MACE-MPA-0 (machine-learned potential) gives the (001) surface of Co3Al4 in C2/m (13.5 Å thin film) a γ_surf of 1.56 J m⁻².

DFT-LDA gives the (110) surface of triiron silicide in Fm-3m (9.9 Å thin film) (remark: doubtful: it includes the strain energy of another functional's geometry) a γ_surf of 2.88 J m⁻².

GGA-PBE predicts that the (001) surface of Ni3Sn4 in C2/m (10.2 Å film) has a N(E) within ~0.2 eV of EF of 0.630 states/eV per atom.

SevenNet-0 (machine-learned potential) predicts that the point defect Cu(i)^{0} in NaLaOSe in R3m (28 atoms per supercell, pure elements as reference) has a formation energy E_f of 1.06 eV.

vdW-DF-cx gives a sheet of HfZrS4 in P2/m (1 layer) an electron affinity (EA) of 5.28 eV.

GGA-PBEsol gives CrMnSb2 in Pnnm a N(E) within ~0.4 eV of EF of 0.629 states/eV per atom and a highest spin moment of any atom of 2.888 μB.

GGA-PBE gives cubic SrZrO3 in Pm-3m an average volume per atom of 14.4 Å^3/atom. Experiment gives SrZrO3 (Pnma) a volume of 13.79 Å³/atom (diffraction).

PET-OMat-S+D3(BJ) (machine-learned potential) gives Cd3ZnSeS3 in Pmm2 an average volume per atom of 24.5 Å^3/atom.

GGA-PBE predicts that zinc-blende NbN in F-43m has a N(E) within ~0.2 eV of EF of 0.693 states/eV per atom and an avg. Fermi velocity vF of 3.721 10⁵ m/s.

GGA-PBEsol predicts that lanthanum lutetium oxide in Imma has a mean electronic dielectric constant ε∞ of 4.788 and a directionally averaged long-wavelength refractive index of 2.188.

r²SCAN gives the point defect Sn(Al) (10-fold site) in RuCuAl4 in R-3m (1 in every 16 substituted) a N(E) within ~0.4 eV of EF of 0.364 states/eV per atom.

GGA-PBEsol predicts that alpha-hafnium metal has a N(E) within ~0.2 eV of EF of 0.794 states/eV per atom and an avg. Fermi velocity vF of 3.955 10⁵ m/s.

GGA-PBE predicts that the (001) surface of PdSbSe in P2_13 (6.3 Å thin film) (remark: doubtful: it includes the strain energy of another functional's geometry) has a γ_surf of 0.49 J m⁻².

GGA-PBE gives the (010) surface of ZrTi2N3 in Immm (4.4 Å film) a γ_surf of 1.28 J m⁻².

GGA-PBEsol predicts that AuInSe2 in R3m has a N(E) within ~0.4 eV of EF of 0.207 states/eV per atom.

GGA-PBE gives the (100) surface of In4AlSb5 in Imm2 (6.9 Å thin film) (remark: doubtful: it includes the strain energy of another functional's geometry) a γ_surf of 0.43 J m⁻².

Stillinger-Weber (force field) predicts that Zn3STe2 in F222 has an average volume per atom of 25.5 Å^3/atom.

r²SCAN predicts that the (100) surface of TaRuN in P4/nmm (6.0 Å thin film) has a N(E) within ~0.2 eV of EF of 0.651 states/eV per atom.

PET-MAD-S 1.6 (machine-learned potential) gives Al6P5N in P31m an average volume per atom of 18.5 Å^3/atom.

GGA-PBE predicts that the (010) surface of CoNiSi in Pnma (5.5 Å thin film) has a N(E) within ~0.2 eV of EF of 1.160 states/eV per atom.

HSEsol predicts that GeSc2SeTe3 in Imm2 (remark: doubtful: the step to a band edge, which was taken from another method's bands, may not hold here) has a calculated energy band gap of 0.65 eV.

r²SCAN gives Y3NbO7 in Cmcm a hole effective mass mh* harmonically averaged over directions of 1.843 m₀.

PBE+D3 predicts that InGaAl2O6 in Cm (remark: doubtful: it includes the strain energy of another functional's geometry) has a formation energy from the elements of -2.23 eV/atom.

GGA-PBEsol predicts that PtPb4 in Ccce has a lattice constant a of 6.675 angstrom, a lattice parameter b of 12.12 angstrom, a lattice constant c of 6.672 angstrom, a mass density of 12.60 g/cc, a mean NN distance of 2.881 angstrom and a shortest nearest-neighbor distance of 2.881 angstrom.

DFT-LDA gives the point defect Cl(F) in rhombohedral iron trifluoride (1 in every 24 substituted) (remark: not the ground state) a total magnetic moment per cell of 39.99 μB and a highest spin moment of any atom of 4.330 μB.

GGA-PBEsol predicts that the (110) surface of niobium monophosphide in I4_1md (5.9 Å thin film) has a mean NN distance of 2.451 angstrom, a separation of the film's two opposite outermost atomic planes of 4.762 angstrom and a shortest nearest-neighbor distance of 2.363 angstrom.

revPBE predicts that gold monoselenide in C2/m has a N(E) within ~0.2 eV of EF of 0.216 states/eV per atom and an avg. Fermi velocity vF of 5.764 10⁵ m/s.

GGA-PBE gives the (110) surface of B2 NiMn (6.2 Å thin film) a total magnetic moment per atom of 2.22 Bohr magnetons per atom.

HSE predicts that the (100) surface of Al3As2Sb in Imm2 (8.3 Å thin film) (remark: doubtful: the k-points may have missed a band edge, or a crossing of bands) has an electron affinity (EA) of 3.96 eV.

GGA-PBE predicts that W3MoTe3Se5 in Pm (remark: doubtful: it includes the strain energy of another functional's geometry) has a formation energy from the elements of -0.33 eV/atom.

PET-OMAD-S (machine-learned potential) predicts that Zr5C2N3 in R-3m has a second-order elastic constant C44 of 172.1 GPa.

r2SCAN+rVV10 predicts that the (100) surface of Si5C in I-4m2 (hydrogen-terminated film, 7.1 Å thick) has an electron affinity (EA) of 3.86 eV.